First-principles data

According to PBEsol, BaPtNiAs2 (I-4m2) has a frequency of the lowest Γ-point optical mode (negative values denote imaginary frequencies) of -51.04 cm⁻¹.

At the LDA level, beta1-Cu3Al (Fm-3m) (+1% uniaxial strain along [001]) shows an electronic density of states near the Fermi level (within about 0.2 eV) of 0.255 states/eV per atom and a Fermi-surface average of vF of 12.19 10⁵ m/s.

According to optB88-vdW, PdSe₂ (palladium diselenide) (P2₁/c, No. 14) (-2% isotropic strain within the (001) plane) has a frequency of the lowest Γ-point optical mode (negative values denote imaginary frequencies) of 68.89 cm⁻¹.

At the BEEF-vdW level, RuPt₃ (Cmmm, No. 65) (remark: without LO-TO splitting) shows a maximum zone-center phonon frequency (no LO-TO splitting) of 191 cm⁻¹.

According to TM, Hf3AuCu2 (P4/mmm) has an enthalpy of formation of -0.18 eV/atom.

At the PBEsol level, Hf₂ZrTiO₈ (Cmm2, No. 35) (+2.4% biaxial strain parallel to (001), zero out-of-plane strain) shows a calculated smallest direct gap of 2.537 eV.

According to HSE06, defect chalcopyrite CdAl₂Te₄ has a calculated smallest direct gap of 2.505 eV.

According to PBEsol, Au₂In₂SeS₃ (Cm, No. 8) has an incompressibility of 23 GPa.

According to B1WC, t-hafnia (-3% isotropic strain within the (110) plane) has a calculated Eg of 5.89 eV. Measurements on unstrained HfO2 (phase not stated) find a band gap of 5.8 eV (approximate).

According to optB88-vdW, CuPF₆ (copper(I) hexafluorophosphate) (Fm-3m, No. 225) has an enthalpy of formation of -2.11 eV/atom.

According to LDA, Ca₂SnGeTe₄ (P2/m, No. 10) has an incompressibility of 48 GPa.

According to AM05, SrPb₂F₆ (Immm, No. 71) has a mean atomic volume of 16.7 Å³/atom.

At the r2SCAN level, SiC (I212121) (at 15 GPa) shows a cell parameter a of 4.258 Å, a b-axis lattice constant of 4.370 Å, a c-axis length of 8.807 Å, a ρ of 3.250 g/cm^3, an average distance from each atom to its closest neighbor of 1.756 Å and a shortest C–neighbor distance in the first coordination shell of 1.586 Å. In experiments on SiC (phase not stated) at ambient pressure, the density is 3.21 g/cm³ (platelets).

According to r2SCAN, TaWGeSi₃ (P4mm, No. 99) (-0.8% isotropic strain within the (100) plane) (remark: without LO-TO splitting) has a maximum zone-center phonon frequency (no LO-TO splitting) of 397 cm⁻¹.

At the HISS level, Ca2Pb3O8 (C2/m) (at 10 GPa) (remark: doubtful: the k-points may have missed a band edge, or a crossing of bands) shows a calculated Eg of 3.53 eV.

According to PBEsol, TaZnGa₂ (P4/mmm, No. 123) has a (ρλ)_avg over directions of 8.440 10⁻¹⁶ Ω m², a resistivity–mean free path product in the basal plane of 8.562 10⁻¹⁶ Ω m², a ρλ figure of merit for c-axis transport of 8.206 10⁻¹⁶ Ω m², a Hill-averaged Poisson ratio of 0.336, a polycrystalline longitudinal sound velocity of 4.425 km/s and a transverse acoustic velocity vT in polycrystalline form of 2.200 km/s.

According to HSE06, Cs₂KCo₃Se₆ (C2/m, No. 12) (+2.4% biaxial strain parallel to (100), zero out-of-plane strain) has an average distance from each atom to its closest neighbor of 2.712 Å, a shortest Se–neighbor distance in the first coordination shell of 2.449 Å and a distance from Se to its farthest first-shell neighbor of 2.520 Å.

At the r2SCAN50 level, In₃AlP₃Sb (Pmm2, No. 25) (+3% biaxial strain parallel to (100), zero out-of-plane strain) shows a calculated Eg of 3.00 eV.

At the PBEsol level, Y₃Ir₂Cu (P4/mmm, No. 123) (remark: doubtful) shows an electron-phonon coupling strength λ of 0.281.

At the PBEsol level, ZnZr₃N₄ (I4/mmm, No. 139) shows a mean atomic volume of 11.5 Å³/atom.

According to MS0, Hf₂TiO₆ (C2/m, No. 12) has an enthalpy of formation of -3.53 eV/atom.

According to HSE06, Ba₂Sr₃Pd (C2/m, No. 12) has a calculated Eg of 0.00 eV.

According to HSE06, KRbLaYS4 (P2/m) has a calculated Eg of 3.37 eV.

At the PBEsol level, GaAlN2 (R3m) (+1% biaxial strain in the (10-10) plane) shows a frequency of the lowest Γ-point optical mode (negative values denote imaginary frequencies) of 111.8 cm⁻¹, a mean electronic dielectric constant ε∞ of 5.277 and a long-wavelength index of refraction (isotropic average) of 2.297. Measurements on Al0.5Ga0.5N (alloy, P63mc) find an electronic permittivity of 4.4 (film, in the basal plane, infrared ellipsometry).